Computed values

Q: What does r2SCAN+D4 give for Sr₃Bi₂S₄Te₂ (R3̄m, no. 166)?
A: The computed minimum direct band gap is 1.332 eV.

Task: estimate the DFT (PBEsol) result for TlRbBi₂S₄ (C2, no. 5).
Answer: computed energy gap 0.64 eV

Task: estimate the r2SCAN meta-GGA result for MgMoN2 (P63/mmc) (+1% uniaxial strain along [0001]).
Answer: E(ε) − E(0) 1.592 meV per atom and uniaxial tensile stress (negative in compression) 5.259 GPa

Task: estimate the PET-OMat-S (machine-learned potential) result for nickel stannate (R3̄, no. 148) (under uniaxial strain of -2.25% in the [112̄0] direction, other dimensions fixed).
Answer: E(ε) − E(0) 5.351 meV per atom and uniaxial tensile stress (negative in compression) -6.673 GPa

Task: estimate the DFT (PBEsol) result for hcp calcium (P6₃/mmc, no. 194).
Answer: ⟨v_F⟩ 3.126 10⁵ m/s, shear modulus (VRH average) 9.59 GPa, Young's modulus (Voigt–Reuss–Hill average) 24.45 GPa, ΔE vs. FCC -1.48 meV per atom, VRH Poisson's ratio 0.275 and v_L (polycrystal) 4.349 km/s
Measurements on Ca (Fm-3m) find a shear modulus of 7.85 GPa (0 K) and a Poisson's ratio of 0.305. Measurements on Ca (fcc, Fm-3m) find a Young's modulus of 21 GPa. Measurements on Ca (α (Cu type, fcc), Fm-3m) find a longitudinal speed of sound of 4180 m/s.

Task: estimate the HSEsol result for Mg₂Ag₄Si₂SeS₇ (Pm, no. 6).
Answer: computed energy gap 2.40 eV

Task: estimate the optB88-vdW result for WHf₃S₈ (P6̄m2, no. 187).
Answer: lowest q = 0 optical phonon frequency ν_opt (minus sign if imaginary) 31.21 cm-1

Task: estimate the DFT-LDA result for beryllium oxide (I4/m, no. 87).
Answer: computed minimum direct band gap 6.791 eV
When BeO (wurtzite, P63mc) is measured, the band gap is 10.6 eV.

Task: estimate the r2SCAN+D3(BJ)-ATM+SOC result for InGa₂BAs₄ (Cm, no. 8).
Answer: mean atomic volume 21.4 A^3/atom

Task: estimate the PET-MAD-S 1.6 (machine-learned potential) result for silver bromide (P4₂/mnm, no. 136) (remark: doubtful: it relaxed to a cell whose proportions differ from the given one's by over 8%).
Answer: mean atomic volume 30.2 A^3/atom
When AgBr (Fm-3m) is measured, the volume is 24.07 Å³/atom (diffraction).

Q: What does DFT-LDA give for niobium trialuminide (R3̄m, no. 166)?
A: The density of states within about 0.4 eV of the Fermi energy is 0.538 states/eV per atom.

Task: estimate the r2SCAN meta-GGA result for LiBeP (P-6m2).
Answer: mean atomic volume 12.5 A^3/atom
As measured, LiBeP (P4/nmm) has a volume of 13.15 Å³/atom (diffraction).